[WC] Cs₃Cl₂Br (Immm, no. 71): shear modulus (VRH average) = 6.69 GPa, VRH Young's modulus = 17.29 GPa
[GGA-PBEsol] Ba₂ZrTiO₆ (P4/mmm, no. 123), +0.75% shear strain between [001] and [100]: total energy per atom referenced to zero strain = 0.249 meV per atom, τ_shear = 0.769 GPa
[optB88-vdW] hcp iron, +0.5% biaxial strain in the (0001) plane: calculated electronic band gap = 0.0 eV; vs observed: unstrained Fe (Im-3m): band gap 0 eV (a metal, no gap)
[HSE06@PBE] LaYIn₂O₆ (P3m1, no. 156), at 9 GPa: calculated electronic band gap = 3.0 eV
[PBEsol+D3] Au2ZnSnTe4 (I-42m), +3.38% shear strain between [110] and [001] (remark: doubtful: it includes the strain energy of another functional's geometry): total energy per atom referenced to zero strain = 2.103 meV per atom
[GFN1-xTB (tight binding)] Ga₄PAs₂Sb (R3m, no. 160): elastic stiffness coefficient c44 = 23.29 GPa, Poisson's ratio (Voigt–Reuss–Hill average) = 0.308, estimated Vickers hardness (empirical correlation) = 3.901 GPa, speed of sound (longitudinal, polycrystalline) = 4.379 km/s, speed of sound (shear waves, polycrystal) = 2.305 km/s, Debye characteristic temperature from elastic data = 263.1 K
[GFN1-xTB (tight binding)] SiGe (R-3m), +2% uniaxial strain along [11-20]: total energy per atom referenced to zero strain = 3.020 meV per atom, σ (uniaxial, tension positive) = 2.047 GPa
[GGA-PBE] CrPdCuAs (I4₁/amd, no. 141): total magnetic moment per atom = 0.7 μB/atom
[SevenNet-l3i5 (machine-learned potential)] CuPt-ordered Ga₂PAs (R3m, no. 160): heat of formation = -0.4 eV/atom
[GGA-PBEsol] LaCuPS (P4/nmm): mean atomic volume = 18 Å3/atom
[GGA-PBE] Ba₂Au₃Sb₃O₈ (R32, no. 155): heat of formation = -1.0 eV/atom
[r²SCAN] Cr₃MoO₁₂ (P4mm, no. 99): crystallographic density Dx = 3.342 g/cm³, a-axis lattice constant = 4.940 angstrom, average of the 5 shortest interatomic distances from the Cr site = 1.738 angstrom
[GGA-PBE] halite (sodium chloride): static k value = 6; vs observed: static permittivity 6.12 (293 K)
[r²SCAN] BaSrTi₂O₆ (BST50) (P4/mmm, no. 123), on the lattice of BaSrHf2O6: calculated smallest valence-to-conduction band gap at the same k-point = 2.056 eV; vs observed: BaSrTi2O6 (alloy, Pm-3m): smallest direct gap 3.96 eV (film, optical transmittance)
[GGA-PBEsol] V₂Si₃C₅ (P3m1, no. 156): crystallographic density Dx = 3.789 g/cm³, mean distance to the closest neighbouring atom = 1.898 angstrom, a-axis lattice constant = 3.097 angstrom, unit-cell edge length c = 12.99 angstrom, average of the 4 shortest interatomic distances from the V site = 1.951 angstrom
[LDA] anti-CdCl2-type cesium oxide, +2.4% biaxial strain in the (0001) plane: min. optical phonon freq. at Γ (imag. as negative) = 53.99 1/cm
[GGA-PBEsol] GeSi3O8 (Immm), +3% biaxial strain in the (010) plane (remark: without LO-TO splitting): highest phonon wavenumber at q = 0 (without LO–TO splitting) = 855 1/cm
[GGA-PBEsol] Si₃Sb₄ (P6₃/m, no. 176), +3% uniaxial strain along [1-100], other dimensions held (remark: doubtful): density of states N(E) averaged over approximately EF ± 0.4 eV = 0.307 states/eV per atom
[SevenNet-0 (machine-learned potential)] Al6P4AsSb (Cm): Debye characteristic temperature from elastic data = 396.1 K
[revPBE+D3(BJ)] zinc blende mercury telluride: shear modulus (VRH average) = 10.77 GPa, VRH Young's modulus = 29.71 GPa, elastic stiffness coefficient c11 = 48.43 GPa, elastic stiffness coefficient c12 = 37.42 GPa, elastic stiffness coefficient c44 = 16.83 GPa, Poisson's ratio (Voigt–Reuss–Hill average) = 0.380; vs observed: shear modulus 14.6 GPa (290 K, Hill average from single-crystal stiffnesses), Young's modulus 39.4 GPa (290 K, Hill average from single-crystal stiffnesses), C11 53.61 GPa (sphalerite, 300 K), C12 38.1 GPa (zincblende, 290 K), C44 21.2 GPa (300 K), Poisson's ratio 0.35 (290 K, Hill average from single-crystal stiffnesses)
[LDA] Hf3Ti2Ga3 (P63/mcm), +2.4% biaxial strain in the (0001) plane (remark: doubtful: the average over energy may be far from the value at the Fermi level itself, and can even change the other way): density of states N(E) averaged over approximately EF ± 0.4 eV = 0.946 states/eV per atom
[MACE-MPA-0+D3(BJ) (machine-learned potential)] In3GaAlN5 (R3m): K0 = 127 GPa
[r²SCAN] HgZn₃Te₄ (P3m1, no. 156), +3% biaxial strain in the (11-20) plane: a-axis lattice constant = 4.464 angstrom, unit-cell edge length c = 14.95 angstrom, crystallographic density Dx = 5.997 g/cm³, mean distance to the closest neighbouring atom = 2.708 angstrom, minimum distance from Zn to its nearest neighbors = 2.687 angstrom, largest Zn–ligand distance in the first coordination shell = 2.732 angstrom
[GGA-PBE] RuNi (P3̄m1, no. 164): density of states N(E) averaged over approximately EF ± 0.2 eV = 1.507 states/eV per atom, ⟨vF⟩ = 2.668 10⁵ m/s, direction-averaged Drude plasma frequency = 5.842 eV, intraband plasma energy for polarisation parallel to the basal plane = 5.811 eV, intraband plasma energy for polarisation parallel to the c axis = 5.903 eV, mean ρ0 × λ over crystal directions = 5.528 10⁻¹⁶ Ω m²
[GGA-PBEsol] Na₆S₅O (P31m, no. 157), +2.4% biaxial strain in the (0001) plane (remark: doubtful): minimum distance from Na to its nearest neighbors = 2.314 angstrom, largest Na–ligand distance in the first coordination shell = 3.325 angstrom, out-of-plane strain normal to (0001) = -0.280 %
[GGA-PBEsol] Cu₂InGaO₄ (P3̄m1, no. 164): me* = 0.46 m_e
[GGA-PBE] BaBF₄I (F4̄3m, no. 216), on the lattice of SrBF4I: min. optical phonon freq. at Γ (imag. as negative) = 52.79 1/cm
[GGA-PBE] FeCo₂Si (Fm3̄m, no. 225), +1% biaxial strain in the (001) plane: total magnetic moment per atom = 1.4 μB/atom; vs observed: unstrained FeCo2Si (L2_1, Fm-3m): saturation moment per atom 1.5 μB (ordered bulk samples)
[MACE-MPA-0 (machine-learned potential)] Y₂AsPO₈ (I4̄2d, no. 122) (remark: without LO-TO splitting): highest phonon wavenumber at q = 0 (without LO–TO splitting) = 1076 1/cm
[GGA-PBEsol] Ti₃Zn (Pmm2, no. 25), -0.75% biaxial strain in the (001) plane: a-axis lattice constant = 2.758 angstrom, unit-cell parameter b = 4.622 angstrom, unit-cell edge length c = 4.922 angstrom, crystallographic density Dx = 5.530 g/cm³, mean distance to the closest neighbouring atom = 2.758 angstrom, minimum distance from Zn to its nearest neighbors = 2.758 angstrom
[GGA-PBE] SrCl₂ (strontium chloride) (P4₂/mnm, no. 136), on the lattice of CaCl2 (remark: without LO-TO splitting): highest phonon wavenumber at q = 0 (without LO–TO splitting) = 287 1/cm
[GGA-PBE] ZrMoN₂ (P3̄m1, no. 164): heat of formation = -0.8 eV/atom